Compound & Space group & System & lab value & Functional & Remark & Result \\
\hline
trigonal InCu$_2$ScO$_4$ & P$\bar{3}$m1 & - & - & MACE-MPA-0 (machine-learned potential) & without LO-TO splitting & highest phonon wavenumber at q = 0 (without LO–TO splitting) 679 cm^-1 \\
tetragonal Mn$_2$Ca$_2$N & P4/mmm & - & - & GGA-PBE & - & net magnetization 0.00 μB/atom \\
Ni2Au3Al3 & P4mm & - & - & GGA-PBEsol & - & crystallographic density D$_x$ 11.38 g/cm^3; average nearest-neighbor distance ⟨d$_{NN}$⟩ 2.560 angstrom; lattice constant a 3.250 angstrom; c 10.90 angstrom; avg. 1NN shell distance (Au site) 2.705 angstrom \\
rhombohedral TiMgO$_3$ & R$\bar{3}$ & constrained to the MnTiO$_3$ lattice & - & GGA-PBE & - & average nearest-neighbor distance ⟨d$_{NN}$⟩ 1.929 angstrom; mean Mg-site bond distance (CN = 6) 2.161 angstrom \\
rhombohedral In$_2$Ni$_3$PBr & R3m & ε$_{biax}$ = +1% in the (0001) plane & - & PET-OMat-S (machine-learned potential) & - & strain energy E$_s$ 1.329 meV atom⁻¹; average of the two in-plane principal stresses (tension taken as positive) 1.187 GPa \\
monoclinic Pb$_2$MnHfSi$_2$ & C2/m & - & - & SCAN & - & net magnetization 0.63 μB/atom \\
As2S3 & - & sheet, on the lattice of As2Se3 & - & PBE+D3(BJ) & - & valence band maximum below the vacuum level 5.64 eV \\
orthorhombic In$_8$CuAu & C222 & ε$_{biax}$ = -3% in the (001) plane & - & PET-OMat-S (machine-learned potential) & - & strain energy E$_s$ 7.552 meV atom⁻¹; average of the two in-plane principal stresses (tension taken as positive) -1.541 GPa \\
rhombohedral ordered AlAs$_{0.5}$Sb$_{0.5}$ & R3m & +2% [11$\bar{2}$0] uniaxial strain, lateral dimensions fixed & - & optB88-vdW & - & strain energy E$_s$ 3.447 meV atom⁻¹; uniaxial tensile stress (negative in compression) 2.014 GPa \\
tetragonal ordered In$_{0.5}$Ga$_{0.25}$Al$_{0.25}$Sb & P$\bar{4}$m2 & +3% [001] uniaxial strain, lateral dimensions fixed & - & r²SCAN & - & average nearest-neighbor distance ⟨d$_{NN}$⟩ 2.749 angstrom; minimum first-shell distance around Ga 2.715 angstrom; longest Ga bond length in the first coordination shell 2.715 angstrom \\
cubic Sn$_2$Ir & Fm$\bar{3}$m & - & - & SCAN & - & electronic density of states near the Fermi level (within about 0.2 eV) 0.380 states/eV per atom; Fermi velocity averaged over the Fermi surface 8.322 10⁵ m/s \\
Ba2Zr6BCl17 & I4/m & -2.4% biaxial strain in the (110) plane & - & GGA-PBEsol & doubtful & electron effective mass 2.16 m_0 \\
hexagonal V$_3$Ga$_3$N$_8$ & P$\bar{6}$ & uniaxial strain ∥ [11$\bar{2}$0]: +0.8% & - & MACE-MPA-0 (machine-learned potential) & - & mean atomic volume 13.4 Å^3/atom \\
wurtzite InP & P63mc & - & InP (F-43m): volume = 25.03 Å³/atom (diffraction) & GGA-PBEsol & - & mean atomic volume 25.4 Å^3/atom \\
tetragonal HgTi$_2$N$_2$ & P4mm & - & - & GGA-PBE & - & electronic density of states near the Fermi level (within about 0.2 eV) 0.515 states/eV per atom \\
tetragonal ordered Al$_{0.5}$Sc$_{0.5}$N & P4/mmm & - & - & GGA-PBE & - & hole effective mass m$_h$* harmonically averaged over directions 0.296 m_0 \\
trigonal Sn$_4$C$_3$Ge & P3m1 & under biaxial strain of -3.6% in the (11$\bar{2}$0) plane, other dimensions fixed & - & rev-vdW-DF2 & - & electronic density of states near the Fermi level (within about 0.2 eV) 0.175 states/eV per atom; strain energy E$_s$ 36.37 meV atom⁻¹; average of the two in-plane principal stresses (tension taken as positive) -8.662 GPa \\
tetragonal Ni$_{15}$Y$_5$B$_4$ & P4/mmm & - & - & GGA-PBE & - & mean atomic volume 13.0 Å^3/atom \\
rhombohedral ordered InTe$_{0.5}$Se$_{0.5}$ & R3m & - & - & PET-OMat-S+D3(BJ) (machine-learned potential) & - & mean atomic volume 32.1 Å^3/atom \\
monoclinic NbYO$_4$ & P2$_1$ & ε$_{biax}$ = -0.8% in the (100) plane & - & MACE-MPA-0 (machine-learned potential) & - & strain energy E$_s$ 1.433 meV atom⁻¹; average of the two in-plane principal stresses (tension taken as positive) -2.299 GPa \\
monoclinic GaIn$_2$BAs$_4$ & Pm & - & - & GGA-PBEsol & - & ΔH$_f$ 0.00 eV per atom \\
Co$_{2}$Ag$_{2}$In$_{3}$Al$_{3}$ & Pm & (001)-plane biaxial strain: -3% & - & vdW-DF-C09 & doubtful & electronic density of states near the Fermi level (within about 0.2 eV) 0.344 states/eV per atom; strain energy E$_s$ 14.64 meV atom⁻¹ \\
orthorhombic ordered GaP$_{0.75}$Sb$_{0.25}$ & Amm2 & uniaxial strain ∥ [100]: +1% & - & GFN1-xTB (tight binding) & - & mean atomic volume 24.0 Å^3/atom \\
trigonal ordered Ga$_{0.75}$Al$_{0.25}$N & P3m1 & - & - & r2SCAN+D3(BJ) & - & mean atomic volume 11.3 Å^3/atom \\